Calculated properties

r2SCAN meta-GGA gives Sc3Fe2Zn in P4/mmm, No. 123 an imaginary part of the interband dielectric function at 0.5 eV of 40, an imaginary part of the interband dielectric function at 0.75 eV of 30, an imaginary part of the interband dielectric function at 1 eV of 28, an imaginary part of the interband dielectric function at 1.25 eV of 21, an imaginary part of the interband dielectric function at 1.5 eV of 19 and an imaginary part of the interband dielectric function at 2 eV of 14. r2SCAN meta-GGA gives Ce2NiN2 in I4/mmm, No. 139 a cerium 5d occupation number per atom of 1.8, a normalized first moment of the occupied Ce 5d projected density of states about EF of -3.02 eV, a cerium 4f occupation number per atom of 1.0, a normalized first moment of the occupied Ce 4f projected density of states about EF of -0.91 eV, a nickel 3d occupation number per atom of 8.7 and a normalized first moment of the occupied Ni 3d projected density of states about EF of -2.02 eV. r2SCAN meta-GGA gives Zr2Pt2Zn in P4/mbm a ħω_p (intraband, unscreened) of 4.28 eV, a minimum principal-axis bare plasma energy ħω_p,min of 3.55 eV, a lowest plasmon excitation energy of 13.60 eV, an αs (opaque sample) of 41 %, a luminous transmittance of a 10 nm thick film of 26 % and a width of the energy range where the principal components of Re ε differ in sign of 0.00 eV. r2SCAN meta-GGA predicts that Ca6Cu2Sn in Immm, No. 71 has an avg. Bader vol. (Ca) of 18.5 Å^3, an avg. Bader vol. (Cu) of 36.9 Å^3 and an avg. Bader vol. (Sn) of 62.4 Å^3. r2SCAN+SOC predicts that C32H22O2 in P-1, No. 2 has a r²SCAN energy gap with spin-orbit interaction of 1.40 eV. r2SCAN meta-GGA predicts that FeRu6Ga5 in Cmmm, No. 65 has a net spin moment of 0.00 μB/atom. r2SCAN+rVV10 shifted to the HSE06 gap predicts that PS2F in Pnna has a photon energy hν at the 1 per micron onset of direct absorption of 3.31 eV, a calculated blueshift of the absorption onset from the bandgap of 0.46 eV, a photon energy hν at the 10 per micron onset of direct absorption of 3.61 eV, a direct absorption coefficient at 589 nm of 0.00 per μm and an ideal solar cell efficiency for a 0.5 μm thick absorber with direct absorption only of 2.0 %. r2SCAN+U predicts that Ba2Mo2F11 in P32 has a volume per atom of 16.4 Å3/atom. r2SCAN meta-GGA predicts that LaRh6GeAs3 in P-6m2, No. 187 has an As 4p partial density of states at the Fermi level per eV per As atom of 0.28. r2SCAN+rVV10 predicts that BaAg2Pa2S7 in I4/mmm, No. 139 has a conduction-band effective mass of 6.50 m_0. When Ba2NdNbO6 (C2/m) is measured, the volume is 15.69 Å³/atom (diffraction). r2SCAN meta-GGA predicts that barium neodymium niobate in Fm-3m, No. 225 has a volume per atom of 16.1 Å3/atom. r2SCAN meta-GGA predicts that BaNi4In6 in I-42m, No. 121 has a resistivity–mean free path product along the worst axis of 65.2 ×10⁻¹⁶ Ω m². r2SCAN meta-GGA predicts that Sr2Pt3Sn4Ge in P-4m2, No. 115 has an EFG Vzz (Sr) of -2.12 ×10²¹ V/m², an EFG asymmetry parameter η at the Sr site of 0.39, a modulus of the strontium nuclear quadrupole coupling e²Qq/h of 15.6 MHz, a highest nuclear quadrupole resonance frequency of strontium of 2.58 MHz, an EFG Vzz (Ge) of -14.2 ×10²¹ V/m² and an EFG asymmetry parameter η at the Ge site of 0.00. r2SCAN meta-GGA predicts that La2Rh3ZnSi4 in P-4m2, No. 115 has a volume per atom of 17.8 Å3/atom. r2SCAN+rVV10 predicts that Sn3Sb in P4/mmm has a width of the energy range where the principal components of Re ε differ in sign of 0.00 eV and an average interband contribution to Im(ε) in the 800–2500 nm range of 64. r2SCAN meta-GGA gives LaAg5Al2 in Immm, No. 71 a second-order elastic constant C11 of 98.5 GPa, a second-order elastic constant C12 of 65.7 GPa, a second-order elastic constant C13 of 68.0 GPa, a second-order elastic constant C22 of 142 GPa, a second-order elastic constant C23 of 61.7 GPa and a second-order elastic constant C33 of 114 GPa.